Computed values

Task: estimate the SCAN+rVV10 result for V2Ta2Mo3 (C2/m) (on the lattice of V2W2Mo3).
Answer: average DOS within approximately ±0.2 eV of the Fermi level 0.741 states/eV per atom

Q: What does optPBE-vdW give for orthorhombic Pd5In (Cmmm, no. 65) (+3.6% [010]/[100] shear strain)?
A: The average DOS within approximately ±0.2 eV of the Fermi level is 0.897 states/eV per atom.

Q: What does WC give for cubic MgHf3N4 (Pm-3m, no. 221)?
A: The average DOS within approximately ±0.2 eV of the Fermi level is 0.159 states/eV per atom.

When UPSe (P4/nmm) is measured, the ordered moment is 1.35 μB (for U, 4 K, neutron powder diffraction).
Q: What does DFT (r2SCAN) give for tetragonal UPSe (P4/nmm, no. 129)?
A: The average DOS within approximately ±0.2 eV of the Fermi level is 0.866 states/eV per atom, the spin polarisation near the Fermi level is 84.80 % and the highest spin magnetic moment among all atomic sites is 2.280 Bohr magnetons.

Task: estimate the DFT (PBEsol) result for Hf4MoN4 (I4/m) (on the lattice of Hf4ZrN4).
Answer: average DOS within approximately ±0.2 eV of the Fermi level 0.295 states/eV per atom, shear modulus (VRH average) 130.8 GPa, E_Hill 322.8 GPa, c11 349.0 GPa, c12 129.9 GPa and c13 86.39 GPa

Q: What does AM05 give for tetragonal Ti4CrMoFe2 (P4/mmm, no. 123)?
A: The average DOS within approximately ±0.2 eV of the Fermi level is 0.974 states/eV per atom.

Q: What does DFT (PBEsol) give for tetragonal TiIr3Ga2 (P4/mmm, no. 123) (at a pressure of 5 GPa)?
A: The average DOS within approximately ±0.2 eV of the Fermi level is 0.404 states/eV per atom, the shear modulus (VRH average) is 101.7 GPa, the E_Hill is 271.2 GPa, the c13 is 223.6 GPa, the c33 is 355.8 GPa and the c44 is 110.1 GPa.

Task: estimate the mBEEF result for tetragonal ScNiGa5 (P4/mmm, no. 123).
Answer: average DOS within approximately ±0.2 eV of the Fermi level 0.354 states/eV per atom

Q: What does hybrid DFT (HSE06) give for tetragonal Sc4CGa2 (I4/mmm, no. 139)?
A: The average DOS within approximately ±0.2 eV of the Fermi level is 0.336 states/eV per atom, the c11 is 190.2 GPa, the c12 is 10.51 GPa, the c13 is 52.55 GPa, the c33 is 118.8 GPa and the c44 is -12.46 GPa.

Q: What does r2SCAN+rVV10 give for tetragonal Ir8Ni (I4/mmm, no. 139) (+0.75% [100] uniaxial strain)?
A: The average DOS within approximately ±0.2 eV of the Fermi level is 1.048 states/eV per atom.

Task: estimate the DFT-LDA result for tetragonal Sr2HfNbS6 (P4/mmm, no. 123).
Answer: average DOS within approximately ±0.2 eV of the Fermi level 0.230 states/eV per atom

Q: What does DFT (PBEsol) give for orthorhombic HfTi3Si4 (Pmmm, no. 47) (-1% [100] uniaxial strain)?
A: The average DOS within approximately ±0.2 eV of the Fermi level is 0.571 states/eV per atom, the energy relative to the unstrained structure is 0.677 meV/atom and the uniaxial tensile stress (negative in compression) is -1.198 GPa.

Q: What does DFT-LDA give for FeCoPtNi (P2/m)?
A: The average DOS within approximately ±0.2 eV of the Fermi level is 0.983 states/eV per atom, the average electron speed at the Fermi level is 3.082 10⁵ m/s, the spin polarisation near the Fermi level is -49.04 % and the highest spin magnetic moment among all atomic sites is 2.773 Bohr magnetons.

Task: estimate the DFT (PBEsol) result for a sheet of MoReS4 (in-plane εxx = εyy = +4.5%).
Answer: average DOS within approximately ±0.2 eV of the Fermi level 0.470 states/eV per atom, energy relative to the unstrained structure 29.03 meV/atom and mean in-plane 2D stress (positive = tensile) 3.207 N/m

Q: What does r2SCAN+SOC give for orthorhombic ZrTaNb6 (Amm2, no. 38) (+3.6% [001]/[010] shear strain)?
A: The average DOS within approximately ±0.2 eV of the Fermi level is 1.429 states/eV per atom.

Task: estimate the AM05 result for orthorhombic TaW7 (Immm, no. 71).
Answer: average DOS within approximately ±0.2 eV of the Fermi level 0.364 states/eV per atom

Task: estimate the v2-sregTM result for tetragonal TaCu2In (P4/mmm, no. 123).
Answer: average DOS within approximately ±0.2 eV of the Fermi level 0.419 states/eV per atom and average electron speed at the Fermi level 7.079 10⁵ m/s

Q: What does BEEF-vdW give for monoclinic iridium monosilicide (P21/c, no. 14) (ε_biax = -2.4% in the (001) plane)?
A: The average DOS within approximately ±0.2 eV of the Fermi level is 0.127 states/eV per atom, the energy relative to the unstrained structure is 19.04 meV/atom and the mean in-plane stress (negative in compression) is -9.049 GPa.

Q: What does DFT (r2SCAN) give for orthorhombic Ni3AgCuIn3 (Pmm2, no. 25)?
A: The average DOS within approximately ±0.2 eV of the Fermi level is 0.538 states/eV per atom.

Task: estimate the rev-vdW-DF2 result for trigonal Ti3STe5 (P3m1, no. 156).
Answer: average DOS within approximately ±0.2 eV of the Fermi level 0.511 states/eV per atom

Task: estimate the WC result for tetragonal HfPtIn5 (P4/mmm, no. 123).
Answer: average DOS within approximately ±0.2 eV of the Fermi level 0.427 states/eV per atom

Task: estimate the AM05 result for monoclinic MoIrCo (P21/m, no. 11).
Answer: average DOS within approximately ±0.2 eV of the Fermi level 0.897 states/eV per atom

Task: estimate the DFT (r2SCAN) result for orthorhombic Ba2GaSe (Cmcm, no. 63).
Answer: average DOS within approximately ±0.2 eV of the Fermi level 0.628 states/eV per atom

Task: estimate the DFT (PBEsol) result for VFe2Al (P4/mmm).
Answer: average DOS within approximately ±0.2 eV of the Fermi level 0.461 states/eV per atom and average electron speed at the Fermi level 1.917 10⁵ m/s